Simulation summary

crystal & space group & case & method & result & lab value \\
\hline
BeCdS$_{2}$ & I$\bar{4}$2d & - & hybrid DFT (HSE06) & computed direct gap E$_{g}$^dir 3.55 eV; computed electronic band gap E$_{g}$ with SOC included 3.54 eV; mass density 4.06 g/cm³; energy relative to competing phases 45 meV/atom & - \\
PbAl2O4 & Ama2 & - & DFT (r2SCAN) & average volume per atom 14.2 Å3/atom & volume = 14.14 Å³/atom (diffraction) \\
LiCu4Mg5(SO4)5F5 & P-1 & - & derived from HSE06, and from the study of self-trapping (r2SCAN, with the carrier's self-interaction removed), with any spin-orbit correction & computed band gap (including any spin-orbit correction) minus the self-trapped hole level depth 1.51 eV & - \\
Ni$_{4}$CaO$_{8}$ & R$\bar{3}$m & face: (0 0 1) & a learned potential, on slabs that it relaxed and DFT didn't & average surface energy of the equilibrium crystal shape from slabs relaxed with a machine-learned potential rather than DFT 1.12 J m⁻²; surface area share of the dominant form in the equilibrium morphology (slabs relaxed by ML potential, not DFT) 55 %; equilibrium morphology flatness from MLFF-optimised slabs without DFT re-optimisation 1.25; equilibrium crystal shape (ECS) elongation from MLFF-relaxed slabs without DFT relaxation 1; sphericity of the equilibrium crystal shape from slabs relaxed with a machine-learning potential rather than DFT 0.90; area fraction of {001} facets in the Wulff shape (MLIP-relaxed slabs, no DFT relaxation) 2 % & - \\
Cr$_{4}$LiN$_{5}$ & R$\bar{3}$m & - & DFT (r2SCAN) & magnetic moment per atom 0.00 μ_B/atom & - \\
Ba12Zn11PdZr2S28 & Cm & (10-1) surface & DFT (r2SCAN) & E$_{surf}$ 0.52 J m⁻² & - \\
K2NiF4-type dicalcium silicate(114) slab & - & - & DFT (r2SCAN) & E$_{surf}$ 1.12 J m⁻² & - \\
Ru$_{2}$ThLa & Pmmn & - & DFT (r2SCAN) & magnetic moment per atom 0.00 μ_B/atom & - \\
InGa3As4 & I-42m & - & r2SCAN+rVV10 & mass density 5.44 g/cm³; energy relative to competing phases 12 meV/atom; atomisation energy per atom 3.41 eV atom⁻¹ & - \\
PtRu(001) slab & P4/nmm & - & DFT (r2SCAN) & E$_{surf}$ 1.80 J m⁻² & - \\
Pb$_{3}$BaO$_{4}$ & P$\bar{6}$2c & - & vdW-DF-cx & enthalpy of formation -1.57 eV atom⁻¹ & - \\
Ga$_{2}$MgSiN$_{4}$ & I$\bar{4}$2m & - & DFT (r2SCAN) & conduction-band density of states effective mass 0.28 m₀; hole DOS mass 1.90 m₀; minimum interband spacing to the next-higher band over near-edge electron states 0.56 eV; minimum directional electron effective mass 0.27 m₀; electron effective mass in the heaviest direction 0.31 m₀; energy separation between the CBM and the opposite-spin conduction band edge 0.00 eV & - \\